Q: What does DFT-HSE06 give for CuRuAl2 (space group P4/mmm) (periodic 4/4 multilayer)?
A: The near-Fermi-level density of states (DOS, window half-width ≈ 0.4 eV) is 0.294 states/eV per atom.

Task: estimate the DFT-PBEsol result for Rb2TiCl5 (space group P4/mmm).
Answer: total magnetic moment per atom 0.12 μ_B/atom

Task: estimate the DFT-HSE06 result for SnPbSb2O4ICl (space group Cm) (periodic 2/2 multilayer).
Answer: atomic volume 21.1 Å3/atom

Task: estimate the DFT-r2SCAN result for GeHfO3 (space group R3m).
Answer: enthalpy of formation -2.74 eV per atom

Q: What does DFT-HSE06 give for YNi2Si2 (space group P4/nmm)?
A: The calculated E_g is 0.00 eV.

Task: estimate the rev-vdW-DF2 result for CdHgO2 (space group Pmma) (1 + 1 superlattice).
Answer: reflectance at 589 nm 28.01 %, index of refraction n for 589 nm light 2.912, imaginary part of the refractive index at 589 nm 0.936, index of refraction n for 193 nm light 1.637 and imaginary part of the refractive index at 193 nm 1.261

Q: What does DFT-r2SCAN give for Y3ZnN (space group Pm-3m)?
A: The near-Fermi-level density of states (DOS, window half-width ≈ 0.4 eV) is 0.722 states/eV per atom.

Q: What does BEEF-vdW give for a 2D sheet of NpO2F2 (parallel bilayer, O-on-F stacking)?
A: The calculated E_g is 0.25 eV.

Task: estimate the PET-OMat-S (machine-learned potential) result for GdYRu2Pd2 (space group Imm2) (periodic 1/1 multilayer).
Answer: enthalpy of formation -0.50 eV per atom

Task: estimate the DFT-PBEsol result for PrFeSi2 (space group Cmcm).
Answer: near-Fermi-level density of states (DOS, window half-width ≈ 0.4 eV) 1.806 states/eV per atom, spin polarisation of the electronic states near the Fermi level 68.12 % and highest spin magnetic moment among all atomic sites 1.797 μ_B

Task: estimate the SevenNet-0 (machine-learned potential) result for W2Co5Ir5 (space group Pmma) (periodic 2/2 multilayer).
Answer: enthalpy of formation -0.08 eV per atom

Task: estimate the SevenNet-0 (machine-learned potential) result for KO (space group Cmce).
Answer: atomic volume 19.9 Å3/atom
In the lab, it shows a volume of 19.10 Å³/atom (diffraction).